First-principles data

antiperovskite Ca3SnO (Pm-3m), -3% uniaxial strain along [111] | rev-vdW-DF2 | volume: 21.9 Å³/atom [lab value: unstrained Ca3SnO (Pm-3m): volume = 22.59 Å³/atom (diffraction)]
SrMg5 (P6/mmm) | DFT (PBEsol) | K0: 28 GPa
zinc indium tin nitride (ZnIn₂SnN₄) (I4̄) | PET-OMAD-S+D3(BJ) (machine-learned potential) | lowest zone-centre optic mode frequency (negative when imaginary): 119.5 cm-1 | average κL at 300 K: 44.55 W m-1 K-1 | κL perpendicular to c at 300 K: 45.79 W m-1 K-1 | κL along the c axis at 300 K: 42.07 W m-1 K-1 | orientation-averaged phonon thermal conductivity at 300 K for isotopically pure material: 47.44 W m-1 K-1
Mg4SSe3 (Pm-3m), +1.6% uniaxial strain along [110] | DSH | calculated smallest direct gap: 2.958 eV
ordered HgSe₀.₅Te₀.₅ (R3m) | Stillinger-Weber (force field) (remark: without LO-TO splitting) | highest optical phonon frequency at Γ: 208 cm-1
tetradymite Bi₂Te₂S, uniaxial strain ε = -1% along [112̄0] | DFT-LDA (remark: without LO-TO splitting) | highest optical phonon frequency at Γ: 199 cm-1
Ta2ZrC3 (P4/nmm) | r2SCAN+SOC | heat of formation: -0.84 eV per atom
LiPdAu6 (I4/mmm) | DFT (PBEsol) | K0: 152 GPa
Ba4Ga4Al3Si (I-42m) | DFT (PBEsol) (remark: doubtful) | mean density of states in a window of roughly ±0.4 eV centred on EF: 0.474 states/eV per atom | enthalpy of mixing ΔH_mix from the P4/nmm end members BaGaAl and BaGaSi: 14.11 meV per atom
Hf₂Co intermetallic (I4/mcm) | DFT-LDA | mean density of states in a window of roughly ±0.2 eV centred on EF: 1.057 states/eV per atom
RbCdIrBrCl5 (P1) | MACE-MPA-0+D3(BJ) (machine-learned potential) | heat of formation: -1.19 eV per atom
Rb2LiIrBr6 (P-3m1) | PET-OMAD-S (machine-learned potential) | heat of formation: -1.26 eV per atom